Calculated properties

| Formula | Space group | System | measured | Functional | Remark | Result |
|---|---|---|---|---|---|---|
| InGa₄BN₆ | P3m1 | - | - | DFT (LDA) | - | calculated Eg^dir 0.875 eV |
| MoTiSSe₃ | P3m1 | under 3 GPa pressure | - | rSCAN | - | DOS within ~0.2 eV of EF 0.308 states/eV per atom |
| ScVCl8 | P2 | - | - | DFT-PBE | doubtful | orientationally averaged effective hole mass (harmonic average) 1.996 m_e |
| Mn₆RuPtC₂ | P4/mmm | - | - | SevenNet-l3i5 (machine-learned potential) | - | lowest optical-branch frequency at the BZ center (negative for an imaginary mode) 76.32 cm-1 |
| FeCoPt₂ | F4̄3m | - | - | DFT-PBEsol | - | magnetic moment per atom 1.36 μB per atom |
| ordered LiGa₀.₅Al₀.₅O₂ | C2/m | (001) in-plane biaxial strain of -1% | - | DFT-PBE | - | a-axis lattice constant 9.698 Å; unit-cell edge length b 2.856 Å; cell length c 5.038 Å; theoretical density 4.207 g/cm3; ⟨dNN⟩ 1.988 Å; shortest center-to-vertex distance in the Al coordination polyhedron 1.939 Å |
| YPt₂CdP | P4/nmm | - | - | DFT-PBEsol | - | heat of formation -0.65 eV/atom |
| Cd3HgS3Se | Pm | - | - | B3PW91 | - | calculated energy band gap 1.61 eV |
| ordered Ba₀.₅Sr₀.₅Zr₀.₅Ti₀.₅O₃ | P4/nmm | - | - | rigid-ion Morse (force field) | - | transverse wave speed cT in a polycrystalline solid 3.966 km/s; Debye temperature ΘD from the average sound velocity 553.4 K |
| CeMg2Si2-type BaPd₂As₂ | - | - | band gap 0 eV (a metal, no gap) | PBE+U | - | calculated energy band gap 0.00 eV |
| Pb₂AlNbO₆ | P4/mmm | (100) in-plane biaxial strain of +2% | - | DFT-PBE | - | cell length c 8.049 Å; theoretical density 8.139 g/cm3; ⟨dNN⟩ 2.118 Å; shortest center-to-vertex distance in the Nb coordination polyhedron 1.966 Å; distance from niobium to the furthest atom in its first coordination sphere 2.032 Å; (100) out-of-plane strain -1.332 % |
| ordered AlSe₀.₅S₀.₅ | P6̄m2 | - | - | PET-OMat-S+D3(BJ) (machine-learned potential) | - | heat of formation -0.77 eV/atom |
| Ga₂AlP₃ | P3m1 | (0001) in-plane biaxial strain of +2% | - | CHGNet 0.3.0 (machine-learned potential) | - | lowest optical-branch frequency at the BZ center (negative for an imaginary mode) 47.95 cm-1 |
| GaAl₂P₂N | Imm2 | - | - | DFT-r2SCAN | - | V/N 16.8 Å³/atom |
| HfZrW2Mo2 | Imm2 | +0.75% biaxial strain in the (001) plane | - | DFT-PBEsol | - | distance from zirconium to the furthest atom in its first coordination sphere 3.280 Å; (001) out-of-plane strain -0.809 % |
| InAlPBi | Pmm2 | - | - | PET-MAD-S 1.6 (machine-learned potential) | - | heat of formation -0.19 eV/atom |
| BiSbSe₂Te | - | 2D sheet | - | GLLB-SC | - | orientationally averaged effective hole mass (harmonic average) 0.833 m_e |
| NbSi4C5 | I-4m2 | - | - | BLYP | - | DOS within ~0.2 eV of EF 0.340 states/eV per atom |
| Sn3SiSe8 | Pmmm | - | - | DFT-PBEsol | - | DOS within ~0.4 eV of EF 0.430 states/eV per atom |
| LiAgB₂Si₂ | P3̄m1 | under 3 GPa pressure | - | DFT-PBE | - | V/N 13.0 Å³/atom |
| Sb | P6₃/mmc | - | - | PET-OMat-S (machine-learned potential) | - | ΔE (vs. Pm3̄m phase) 137.2 meV atom⁻¹ |
| Ca₃SeTe₂ | P6̄m2 | - | - | DFT-PBEsol | - | calculated Eg^dir 2.358 eV |
| InBSb₂ | P3m1 | under 1.5 GPa pressure | - | r2SCAN+SOC | - | V/N 25.3 Å³/atom |
| IrRh₄Al₅ | P4/m | - | - | DFT-PBE | doubtful: it includes the strain energy of another functional's geometry | heat of formation -1.04 eV/atom |
| Li₂Si₂O₅ | Ccc2 | - | - | DFT-r2SCAN | - | electron effective mass m* 0.55 m_e |
| Sn2GeSi5 | Cm | - | - | GFN1-xTB (tight binding) | - | incompressibility 53 GPa |
| Re₂WTiTe₈ | Pm | under 1 GPa pressure | - | DFT (LDA) | - | DOS within ~0.4 eV of EF 0.452 states/eV per atom |
| ordered MgTe₀.₂₅Se₀.₇₅ | P4̄3m | - | - | DFT-PBEsol | - | elastic tensor component C44 20.61 GPa; Poisson's ratio (Voigt–Reuss–Hill average) 0.357; longitudinal sound velocity vl (polycrystalline) 4.292 km/s; transverse wave speed cT in a polycrystalline solid 2.025 km/s; Debye temperature ΘD from the average sound velocity 223.8 K |
| Al₂Se₂Te | R3m | - | - | DFT (LDA) | - | DOS within ~0.2 eV of EF 0.209 states/eV per atom |
| ordered CdS₀.₂₅Se₀.₅Te₀.₂₅ | Pm | - | - | DFT-PBEsol | - | lowest optical-branch frequency at the BZ center (negative for an imaginary mode) 23.31 cm-1 |
| Ga3AlSe6 | Cm | - | - | DFT-PBE | doubtful | orientationally averaged effective hole mass (harmonic average) 0.791 m_e |
| AgNiAl₂ | Pmm2 | under 16 GPa pressure | - | MACE-MPA-0 (machine-learned potential) | - | V/N 13.1 Å³/atom |